Simulation summary

According to LDA, RbSbP₂ (space group Fd3̄m) (in the CsSbP₂ lattice) has an electronic density of states near the Fermi level (within about 0.2 eV) of 0.883 states/eV per atom.
According to PBEsol, Na₄BaS₂Cl₂ (space group P4/mmm) has a Θ_D (elastic) of 195.4 K.
According to PBEsol, cubic TiS₂ (space group Fd3̄m) (biaxial ε_∥ = +1.5%, (001) plane) has a mass density of 3.294 g/cc, a mean nearest-neighbour distance of 2.402 Å, a shortest Ti–neighbor distance in the first coordination shell of 2.402 Å, a longest Ti–X distance (X = first-shell neighbor) of 2.418 Å and a strain component in the direction normal to (001) of -1.409 %. Experimentally, unstrained TiS2 (C6, P-3m1) has a density of 3.27 g/cm³.
At the rev-vdW-DF2 level, W₃MoSe₄Te₄ (space group Pmm2) ([001] axis strained by -3%, remaining dimensions unchanged) shows an average electron effective mass of 0.54 m_0.
At the PBE level, BaNaP₆ (barium sodium phosphide) (space group Cm) (under +2.25% shear between [001] and [010]) shows an electronic density of states near the Fermi level (within about 0.2 eV) of 0.189 states/eV per atom, an elastic strain energy of 0.389 meV/atom and a stress in shear of 0.224 GPa.
At the r2SCAN level, Na3As-type Li₃P (biaxial ε_∥ = +2%, (0001) plane) (remark: without LO-TO splitting) shows a highest-frequency Γ mode without LO–TO splitting of 491 cm-1.
At the PET-MAD-S 1.6+D3(BJ) (machine-learned potential) level, In₂Ga₂S₂TeSe (space group P3) shows a formation enthalpy of -0.6 eV atom⁻¹.
At the LDA level, CdHg4S5 (space group I-4m2) (remark: without LO-TO splitting) shows a highest-frequency Γ mode without LO–TO splitting of 297 cm-1.
According to PET-OMAD-S+D3(BJ) (machine-learned potential), In₂Ga₂SSe₃ (space group R3m) (biaxial ε_∥ = +1.6%, (0001) plane) has an elastic strain energy of 3.819 meV/atom and a mean in-plane stress (negative in compression) of 1.493 GPa.
According to PET-OMAD-S+D3(BJ) (machine-learned potential), Mg₂SnSiN₄ (space group I4̄) has a K_0 of 154 GPa.
At the PBEsol level, a two-dimensional crystal of InSbSe₃ (in the BiSbSe₃ lattice) (remark: doubtful) shows an ionization potential of 5.5 eV.
According to PBEsol, CdHgPBr (space group Pmm2) has an average electron effective mass of 0.15 m_0.
At the r2SCAN level, MoWO₅ (molybdenum tungsten oxide) (space group Amm2) shows a magnetic moment per atom of 0.2 Bohr magnetons per atom.
At the PBE+D3(BJ) level, InGa₃TeSe₃ (space group P3m1) (biaxial ε_∥ = -0.75%, (0001) plane) (remark: without LO-TO splitting) shows a highest-frequency Γ mode without LO–TO splitting of 299 cm-1.
At the PET-OMat-S+D3(BJ) (machine-learned potential) level, WMoSe₃Te (space group P3m1) (uniaxially strained by -1.5% along [11̄00]) (remark: without LO-TO splitting) shows a highest-frequency Γ mode without LO–TO splitting of 343 cm-1.
At the LDA level, MoReS4 (space group P-6m2) shows an electronic density of states near the Fermi level (within about 0.2 eV) of 0.594 states/eV per atom and a largest local spin magnetic moment μ_spin of 0.000 μ_B.
At the PBE level, LaFeSi (lanthanum iron silicide) (space group I4₁md) shows an electronic density of states near the Fermi level (within about 0.2 eV) of 1.232 states/eV per atom, a spin polarization around the Fermi energy of -42.57 % and a largest local spin magnetic moment μ_spin of 1.771 μ_B.
According to PBE, RbAlO₂ (rubidium aluminum oxide) (space group Pna2₁) (biaxial ε_∥ = -3%, (001) plane) has an atomic volume of 16 Å3/atom. In experiments on unstrained RbAlO2 (Fd-3m), the volume is 15.47 Å³/atom (diffraction).
At the SevenNet-l3i5 (machine-learned potential) level, TiIrNi₂Si₄ (titanium iridium nickel silicide) (space group Pm) shows a formation enthalpy of -0.5 eV atom⁻¹.
According to SevenNet-l3i5 (machine-learned potential), ScAlO₃ (scandium aluminum oxide) (space group R3c) has an atomic volume of 10 Å3/atom. Measurements on ScAlO3 (Pnma) find a volume of 9.30 Å³/atom (293 K, diffraction).
At the r2SCANh level, LiBiTi₂O₆ (lithium bismuth titanium oxide) (space group R3) shows a theoretical energy gap of 3.8 eV.
According to PET-OMAD-S (machine-learned potential), Ca₆As₃Br₂Cl (space group P31m) has an atomic volume of 30 Å3/atom.
At the PBE level, Ti₄CN (space group I4̄m2) shows an atomic volume of 13 Å3/atom.
At the PBE level, PbZn₃SeSTe₂ (space group Cm) shows a ⟨d⟩ from the Pb site to its 4 NNs of 2.964 Å.